DFT results

| Formula | Symmetry | System | Functional | Remark | Volume per atom [Å^3/atom] | observed |
|---|---|---|---|---|---|---|
| WAs | No. 186 | - | PBE | - | 17.5 | - |
| BInP2 | No. 115 | - | PBE | - | 18.1 | - |
| fcc Pd | - | - | CHGNet 0.3.0 (machine-learned potential) | - | 15.4 | volume 14.71 Å³/atom (diffraction) |
| TiZrN2 | No. 187 | 1 + 1 superlattice | PBE | - | 10.9 | - |
| NaBiTeSe | P3m1 | 1 + 1 superlattice | PBE | - | 37.8 | - |
| NiCoLaGe2 | No. 123 | 2 + 2 superlattice | PBE | - | 17.5 | - |
| In3GaTeSeS2 | P3m1 | 1 + 1 superlattice | r²SCAN+D3(BJ) | - | 28.2 | - |
| NbYBe2SiGe | No. 156 | 1 + 1 superlattice | PBE | - | 15.3 | - |
| BiOCl | P4/nmm | - | SevenNet-0 (machine-learned potential) | doubtful: it relaxed to a cell whose proportions differ from the given one's by over 8% | 21.1 | volume 18.52 Å³/atom (diffraction) |
| Cd2ZnMgTe4 | No. 25 | 1 + 1 superlattice | PET-OMat-S (machine-learned potential) | - | 34.1 | - |
| Pb | No. 225 | - | EAM (force field) | - | 30.3 | volume 30.32 Å³/atom (diffraction) |
| CrWN2 | No. 51 | - | PBE | doubtful | 9.3 | - |
| Tl2TeCl6 | Fm-3m | - | LDA | - | 25.4 | volume 28.68 Å³/atom (diffraction) |
| VNbAsP | Imm2 | - | PBE | - | 15.7 | - |
| In3PAsSb | Imm2 | - | PET-MAD-S 1.6+D3(BJ) (machine-learned potential) | - | 29.1 | - |
| Ru3ZrC | No. 221 | - | SevenNet-0 (machine-learned potential) | - | 13.8 | - |
| wurtzite CdTe | P63mc | - | Stillinger-Weber (force field) | - | 34.0 | CdTe (F-43m): volume 34.01 Å³/atom (diffraction) |
| NaAgSe | P4/nmm | 1 + 1 superlattice | SevenNet-l3i5 (machine-learned potential) | - | 24.2 | - |
| CsLuSeS | P21/m | 2 + 2 superlattice | SevenNet-l3i5 (machine-learned potential) | - | 30.0 | - |
| Pb2Sn2Se2TeS | No. 123 | 1 + 1 superlattice | PBE | - | 29.7 | - |
| CuAu-type GaInP2 | - | - | PBEsol | - | 22.6 | - |
| MoCrN2 | No. 164 | - | MACE-MPA-0 (machine-learned potential) | - | 9.3 | - |
| Co4Fe2ZnAl | No. 123 | 1 + 1 superlattice | PBEsol | - | 11.1 | - |
| Ga2InN3 | No. 44 | - | PBEsol | - | 12.8 | - |
| 2H-WSe2 | P63/mmc | - | PBE+D3(BJ) | - | 19.8 | volume 20.26 Å³/atom (diffraction) |
| Zr2SO | No. 187 | - | optB88-vdW | - | 15.1 | - |
| MoNbSe2S2 | No. 8 | 1 + 1 superlattice | PBE+D3(BJ) | - | 18.8 | - |
| GaInNAs | No. 25 | - | PBEsol | - | 18.6 | - |
| AlBN2 | No. 156 | - | MACE-MPA-0 (machine-learned potential) | - | 8.3 | - |
| marcasite-type FeSe2 | No. 58 | - | PBEsol | - | 15.9 | volume 16.52 Å³/atom (198 K, diffraction) |
| FeScBi2O6 | No. 146 | 1 + 1 superlattice | AM05 | - | 13.1 | - |
| Al3PSbAs | No. 25 | 1 + 1 superlattice | r2SCAN | - | 24.0 | - |